Calculated properties

[r²SCAN+D3(BJ)-ATM] B2 Mg1 O6 Sr2 (C2/m): cell volume per atom = 11.2 Å³/atom; vs measured: volume = 11.35 Å³/atom (113 K, diffraction)
[PBEsol+DMFT] Mo2 V3 (I4/mmm), with the lattice vectors of Ti3Mo2: largest screened d-shell local moment in the paramagnetic phase = 0.329 μ_B, largest instantaneous d-shell magnetic moment = 1.942 μ_B, quasiparticle mass renormalization = 1.286